Calculated properties

According to PBEsol, Al2N5Sc3 [C2/m] (under biaxial strain of +3% in the (100) plane, other dimensions fixed) has an effective mass of electrons of 0.34 m_e. According to CHGNet 0.3.0 (machine-learned potential), cubic Br3CsPb [Pm-3m] (+3.6% shear deformation between [001] and [110]) (remark: doubtful: a reported test of magnetic order or of stability may not show what is said of it) has a lowest Γ-point phonon frequency excluding acoustic modes (imaginary reported as negative) of -31.24 cm^-1. At the PBE+D3(BJ) level, WMo2S6 [Cm] (+3% biaxial strain in the (001) plane, other dimensions held) shows a calculated band-gap energy of 0.48 eV. According to WC, Ag4Br5Na [C2/m] has a volume of 23.3 Å³ per atom. At the PBE+D3(BJ) level, InGaS2 [P-6m2] shows a volume of 23.8 Å³ per atom. At the PBEsol level, AlAs2Ga2Sb [I-4m2] shows a lowest Γ-point phonon frequency excluding acoustic modes (imaginary reported as negative) of 56.68 cm^-1. According to HSE06@PBE, LaYNb2O8 [C2] (+2.25% shear strain between [001] and [010]) has a calculated minimum direct band gap of 5.770 eV. At the rigid-ion Morse (force field) level, MgO4Zn3 [Pm] (-0.75% (010) biaxial strain) shows an energy relative to the unstrained structure of 0.870 meV/atom and an average in-plane normal stress (+ tensile, − compressive) of -1.570 GPa. At the PBE level, cubic PbVO3 [Pm-3m] (spins alternating (001) planes) shows a net spin moment of 0.00 μ_B/atom. According to r2SCAN, NbO8Sr4V [Cmmm] has a maximum spin magnetic moment on a single atom of 1.690 μ_B. According to PBEsol, GaS2SeTi2 [C2] (uniaxial strain ε = +1.2% along [010]) has a mean density of states in a window of roughly ±0.2 eV centred on EF of 0.654 states/eV per atom, an energy relative to the unstrained structure of 0.634 meV/atom and a uniaxial stress (+ tensile, − compressive) of 1.074 GPa. At the PET-MAD-S 1.6 (machine-learned potential) level, InGa2Al2P5 [R3m] (+3% biaxial strain in the (11-20) plane, other dimensions held) shows an energy relative to the unstrained structure of 21.29 meV/atom and an average in-plane normal stress (+ tensile, − compressive) of 4.970 GPa. At the r2SCAN level, Ge2Sb2Se5 [Cm] shows a density of 5.420 g/cm3, an average nearest-neighbor distance of 2.619 Å, a cell parameter a of 12.73 Å, a b-axis length of 5.705 Å, a c of 8.970 Å and a lattice angle β of the conventional cell of 132.5 deg. According to r2SCAN, AlGaLu2O6 [R3] has a volume of 11.3 Å³ per atom. At the GFN1-xTB (tight binding) level, CSi7 [Amm2] shows a mean density of states in a window of roughly ±0.2 eV centred on EF of 0.129 states/eV per atom. According to GFN1-xTB (tight binding), a 2D sheet of SSeW (in-plane strain: +2.4%, biaxial) has an energy relative to the unstrained structure of 13.69 meV/atom and a mean in-plane stress (σxx + σyy)/2 (negative in compression) of 2.862 N/m. According to HSE06@PBE, Al3As2Sb [I-4m2] (uniaxial strain ε = -0.75% along [001]) has a calculated band-gap energy of 1.81 eV. According to PBEsol, Au2PdPt [P2/m] (uniaxial strain ε = -0.75% along [100]) has a cell parameter a of 4.840 Å, a b-axis length of 2.826 Å, a c of 13.84 Å, a density of 18.30 g/cm3, an average nearest-neighbor distance of 2.801 Å and a smallest first-neighbour distance of palladium of 2.800 Å. At the PBEsol level, H2HgInO2 [C2] shows a formation energy of -0.71 eV atom⁻¹. According to LDA, OPb [P63mc] (remark: doubtful: it includes the strain energy of another functional's geometry) has a ΔE relative to Cmce of 171.9 meV/atom. According to PBEsol, C3Mo2Ti2 [R3m] (+2% (0001) biaxial strain) has a mean density of states in a window of roughly ±0.2 eV centred on EF of 0.582 states/eV per atom, an energy relative to the unstrained structure of 14.45 meV/atom and an average in-plane normal stress (+ tensile, − compressive) of 10.06 GPa. Experimentally, Se (P3121) has a density of 4.82 g/cm³ (hexagonal-rhombohedral (grey, metallic)) and a = 4.36, c = 4.96 Å (γ). According to PBEsol, Se [P3121] has a density of 5.465 g/cm3, an average nearest-neighbor distance of 2.439 Å, a cell parameter a of 4.027 Å, a c of 5.125 Å and a mean bond length between the Se site and its 2 nearest neighbours of 2.439 Å. Experimentally, unstrained O3W (P6/mmm) has a volume of 14.99 Å³/atom (diffraction). According to MACE-MPA-0 (machine-learned potential), hexagonal O3W [P6/mmm] (uniaxial strain ε = -0.5% along [11-20]) has a volume of 15.6 Å³ per atom. Experiment gives AlRu (Pm-3m) a volume of 13.39 Å³/atom (diffraction). According to PBE+rVV10L, CsCl-type AlRu has a volume of 13.5 Å³ per atom. At the MACE-MPA-0 (machine-learned potential) level, S2SeZn3 [Imm2] (-1% (010) biaxial strain) shows an energy relative to the unstrained structure of 1.683 meV/atom and an average in-plane normal stress (+ tensile, − compressive) of -1.272 GPa. At the PBE level, La2SSe2 [P-6m2] (-1.2% (10-10) biaxial strain) (remark: without LO-TO splitting) shows an ω_max(Γ) of 306 cm^-1. According to rigid-ion Morse (force field), Ti3SiO8 [C2/m] has a volume of 9.9 Å³ per atom. According to r2SCAN, WRhCo2 [P4/mmm] has a volume of 12.4 Å³ per atom. According to PBE+D3(BJ), InTe3V [P3m1] has a mean density of states in a window of roughly ±0.2 eV centred on EF of 0.639 states/eV per atom, a spin polarization near the Fermi level of 93.90 % and a maximum spin magnetic moment on a single atom of 1.962 μ_B. At the PBE level, AuInTe2 [I4/mcm] shows a mean density of states in a window of roughly ±0.4 eV centred on EF of 0.578 states/eV per atom. At the r2SCAN level, KLiH2S2 [P-4m2] (at 8 GPa) shows a calculated minimum direct band gap of 2.918 eV. At the PBEsol level, Ge3O9Sn2Zr [P-3m1] shows a calculated band-gap energy of 1.88 eV.